DFT results

LDA predicts that orthorhombic TiOHCl (Pmm2) (biaxially strained by +1.6% in the (001) plane) (remark: doubtful) has a volume per atom of 11.4 Å^3/atom.

PBEsol predicts that tetragonal V2ZnAl (P4/mmm) has a volume per atom of 13.5 Å^3/atom.

PET-OMAD-S (machine-learned potential) gives Ba3NBi (Pm-3m) a volume per atom of 33.0 Å^3/atom.

PBEsol gives tetragonal GdPtSn2 (P4/mmm) a volume per atom of 21.5 Å^3/atom.

PET-MAD-S 1.6 (machine-learned potential) predicts that cubic barium titanium oxide (Pm-3m) (-0.5% uniaxial strain parallel to [110]) has a volume per atom of 12.7 Å^3/atom. In the lab, unstrained BaTiO3 (Pm-3m) shows a volume of 13.14 Å³/atom (298 K, diffraction).

LDA predicts that hexagonal SnWS4 (P-6m2) has a volume per atom of 18.9 Å^3/atom.

PBEsol gives trigonal YHfZr3AlN2 (P3m1) (under 15 GPa pressure) a volume per atom of 15.7 Å^3/atom.

MEAM (force field) gives orthorhombic CoNiAl2 (Cmmm) (biaxially strained by +1% in the (001) plane) (remark: doubtful: it relaxed to a cell whose proportions differ from the given one's by over 8%) a volume per atom of 12.0 Å^3/atom.